First-principles data

CdMg2SeTe2 (P3m1, No. 156) / B3LYP / theoretical minimum vertical band gap 2.384 eV
Li3Ge (Fm-3m, No. 225) / PBEsol / C44 46.12 GPa / Poisson's ratio ν_H in the Hill approximation 0.205
Cr2W3N5 (P-6m2, No. 187) / LDA (remark: doubtful: it includes the strain energy of another functional's geometry) / E_form -0.63 eV per atom
Cd3F2Br4 (I4/mmm, No. 139) / PBE / V/N 31.5 Å3/atom
RuNiGe2 (P4/mmm, No. 123), biaxially strained by +3% in the (001) plane / PBE / a-axis lattice constant 3.145 angstrom / c 5.632 angstrom / ρ_calc 9.095 g/cm³ / mean NN distance 2.616 angstrom / shortest Ge–neighbor distance in the first coordination shell 2.600 angstrom / first-shell Ge bond distance (max.) 3.145 angstrom
TaMo2ReS8 (Pmm2, No. 25) / rev-vdW-DF2 / theoretical band-gap energy 0.00 eV
TbCuIn (P-62m, No. 189), biaxially strained by -1.5% in the (0001) plane / PBEsol / V/N 20.2 Å3/atom
Mn2PCl (P3m1, No. 156), FM spin arrangement / PBEsol / V/N 16.1 Å3/atom
NiZnSn8 (C222, No. 21), biaxially strained by +1.5% in the (100) plane / PBE / density of states within about 0.2 eV of the Fermi energy 0.492 states/eV per atom / energy difference ΔE with respect to the unstrained lattice 2.867 meV atom⁻¹ / average in-plane stress (tensile positive) 1.246 GPa
InCuO (Cmme, No. 67) / PBE (remark: without LO-TO splitting) / ω_max(Γ) 620 cm^-1
Al2O3 (P3_121, No. 152) / PBEsol (remark: without LO-TO splitting) / ω_max(Γ) 960 cm^-1; vs lab value: Al2O3 (corundum, R-3c): highest zone-centre phonon = 751 cm⁻¹ (ceramic, Raman backscattering)
LiBiO3 (R-3, No. 148) / PBE / ρ_calc 6.717 g/cm³ / mean NN distance 2.116 angstrom / a-axis lattice constant 5.533 angstrom / c 14.76 angstrom / avg. NN distance at the Li site (6 neighbors) 2.295 angstrom
Bi3V3N8 (Pm), -2.4% uniaxial strain along [100] / PBE / first-shell Bi bond distance (max.) 2.315 angstrom / average transverse strain 0.545 %
ordered CuIn0.5Ga0.5O2 (P-6m2, No. 187), +1.5% [0001] uniaxial strain / PBE / energy difference ΔE with respect to the unstrained lattice 2.632 meV atom⁻¹ / tension-positive uniaxial stress 4.427 GPa
Ga2Cu (P4/mmm, No. 123), in the Al2Cu lattice / RPBE / density of states within about 0.2 eV of the Fermi energy 0.343 states/eV per atom / Fermi velocity averaged over the Fermi surface 10.77 10⁵ m/s
AlB5N6 (P-62m, No. 189), -3% [1-100] uniaxial strain / GFN1-xTB (tight binding) (remark: doubtful) / m_e* 1.21 mₑ